Hf-Ni-Ga compound Hf3Ni2Ga in P4/mmm, tetragonal / hybrid DFT (HSE06) / cell volume per atom 16.8 Å^3/atom
cubic Na3Sb, -1% uniaxial strain along [001] / vdW-DF3-opt1 / cell volume per atom 25.5 Å^3/atom; vs expt.: unstrained Na3Sb (P63/mmc): volume = 29.48 Å³/atom (diffraction)
Mg-Ir-Au compound Mg6Ir2Au in P-3m1, trigonal / SCAN+rVV10 / cell volume per atom 16.4 Å^3/atom
InAl2P2As in I-4m2 / WC / cell volume per atom 22.8 Å^3/atom
NaCdP (sodium cadmium phosphide) in P4/nmm, tetragonal / DFT (LDA) / cell volume per atom 20.7 Å^3/atom
IrCo3GeSi3 in R3, rhombohedral / DFT-PBEsol / cell volume per atom 11.6 Å^3/atom
Ba2RuRhGe2 (barium ruthenium rhodium germanide) in P-4m2, tetragonal / BEEF-vdW / cell volume per atom 27.7 Å^3/atom
Rb2KIrCl6 (rubidium potassium iridium chloride) in I4/m, tetragonal / DFT (LDA) / cell volume per atom 25.9 Å^3/atom
KLi2P (potassium lithium phosphide) in R3m, rhombohedral / B3LYP / cell volume per atom 24.0 Å^3/atom
Rb3NbSe4 (rubidium niobium selenide) in I-43m, cubic / hybrid DFT (HSE06) / cell volume per atom 37.1 Å^3/atom
K2NiF4-type Ca2SiO4 in I4/mmm, +3% biaxial strain in the (100) plane / MACE-MPA-0 (machine-learned potential) / cell volume per atom 11.4 Å^3/atom; vs expt.: unstrained Ca2SiO4 (P21/c): volume = 12.38 Å³/atom (diffraction)
HfTaWMo in Cmm2 / AM05 / cell volume per atom 16.9 Å^3/atom
MgIn2HfO6 (magnesium indium hafnium oxide) in R3, rhombohedral, -1.5% uniaxial strain along [11-20] / DFT (r2SCAN) / cell volume per atom 12.0 Å^3/atom
CMo2 in P-3m1, trigonal / DFT (r2SCAN) / cell volume per atom 12.5 Å^3/atom
NS in P21/c, monoclinic, at 1.5 GPa / rev-vdW-DF2 / cell volume per atom 15.5 Å^3/atom
L12 PtPd3 in Pm-3m / BEEF-vdW / cell volume per atom 15.7 Å^3/atom
Na2LaBiSe4 (sodium lanthanum bismuth selenide) in P2/m, monoclinic / optB88-vdW / cell volume per atom 28.1 Å^3/atom
HgBe3S2Se2 in Pmm2, orthorhombic, -1.6% biaxial strain in the (001) plane / LAK / cell volume per atom 18.5 Å^3/atom
Mn-Fe-Ni compound MnFeNi10 in C2/m, monoclinic / hybrid DFT (HSE06) / cell volume per atom 11.4 Å^3/atom
In2H2I3Br in Fmm2 / PET-OMat-S (machine-learned potential) / cell volume per atom 33.9 Å^3/atom
Pd-Cu-Au-Sn compound Pd4CuAuSn4 in C2/m, monoclinic / DFT-PBEsol / cell volume per atom 18.8 Å^3/atom
Ca2AgCuS4 (calcium silver copper sulfide) in C2/m, monoclinic / PET-OMAD-S (machine-learned potential) / cell volume per atom 20.4 Å^3/atom
GaAl2P3 (gallium aluminum phosphide) in Cmc21, orthorhombic / r2SCAN+D3(BJ)-ATM / cell volume per atom 20.3 Å^3/atom
CrMo2Si (chromium molybdenum silicide) in Ama2, orthorhombic / DFT (r2SCAN) / cell volume per atom 13.5 Å^3/atom
Co4Ni in Immm / PET-OMat-S (machine-learned potential) / cell volume per atom 10.8 Å^3/atom
RbTlBa2Cl6 (rubidium thallium barium chloride) in R3, rhombohedral / PET-OMAD-S (machine-learned potential) / cell volume per atom 36.9 Å^3/atom
BiSI in P3m1 / rev-vdW-DF2 / cell volume per atom 32.6 Å^3/atom; vs expt.: BiSI (Pnma): volume = 29.62 Å³/atom (diffraction)
Hf-Ta-Pd compound Hf3TaPd2 in P4mm, tetragonal / DFT-PBEsol / cell volume per atom 18.4 Å^3/atom
CaAuZn2Si (calcium gold zinc silicide) in I4mm, tetragonal / DFT (r2SCAN) / cell volume per atom 18.7 Å^3/atom
ordered Mo0.5W0.5Ge2 in Cmmm, orthorhombic / DFT-PBEsol / cell volume per atom 14.9 Å^3/atom
Ru-Ni-Cu compound RuNi2Cu in P-6m2, hexagonal, +1% biaxial strain in the (11-20) plane / hybrid DFT (HSE06) / cell volume per atom 11.8 Å^3/atom
stannite-type Cu2HgSiTe4 / DFT-PBEsol / cell volume per atom 27.3 Å^3/atom